Computed values

HSE06@PBE gives hexagonal WO3 (P6/mmm) a calculated Eg^dir of 2.964 eV. Experiment gives WO3 (P21/c) a smallest direct gap of 3.5 eV (direct optical gap, photoelectrochemical). PBE gives gamma-Ge3N4 (Fd-3m) a calculated Eg^dir of 1.857 eV. GW (G0W0@PBE) gives alpha-LiAlO2 (+1% uniaxial strain along [0001], other dimensions held) a calculated Eg^dir of 9.244 eV. PBE predicts that rutile-type ZrO2 has a calculated Eg^dir of 3.603 eV. As measured, ZrO2 (monoclinic, P21/c) has a smallest direct gap of 5.3 eV (electron energy loss spectroscopy). PBE predicts that a nanosheet of SnGeSe4 has a calculated Eg^dir of 0.423 eV. GW (G0W0@LDA) predicts that Al3As2Sb (P3m1) has a calculated Eg^dir of 1.174 eV. HSEsol predicts that Cs2PdBr6 (Fm-3m) (on the lattice of Cs2PdI6) has a calculated Eg^dir of 1.930 eV. LDA predicts that GaAl3PSbAs2 (Amm2) (+3.6% biaxial strain in the (001) plane) has a calculated Eg^dir of 0.366 eV.